{"formula": "Al2GeS", "sg": "Pna2_1, orthorhombic", "xc": "HSE", "theoretical band gap [eV]": 2.18}
{"formula": "calcium cadmium oxide (Ca3CdO4)", "sg": "Cmmm, orthorhombic", "xc": "HSE", "theoretical band gap [eV]": 4.19}
{"formula": "Sr2RhO3", "sg": "Immm", "xc": "r²SCAN", "theoretical band gap [eV]": 0.21}
{"formula": "magnesium gallium selenide (Mg3Ga2Se6)", "sg": "R3, rhombohedral", "xc": "HSE", "theoretical band gap [eV]": 2.33}
{"formula": "SrTiB2O6", "sg": "R-3, rhombohedral", "xc": "HSE", "theoretical band gap [eV]": 4.88}
{"formula": "Ba3In2O6", "sg": "I4/mmm", "xc": "r²SCANh", "theoretical band gap [eV]": 2.04, "measured": "band gap = 2.8 eV (tetragonal, powder)"}
{"formula": "Na3TaO4", "sg": "P-43n", "xc": "HSE", "theoretical band gap [eV]": 5.26}
{"formula": "Ti6C2N", "sg": "P4_2/mnm, tetragonal", "xc": "r²SCAN", "theoretical band gap [eV]": 0.00}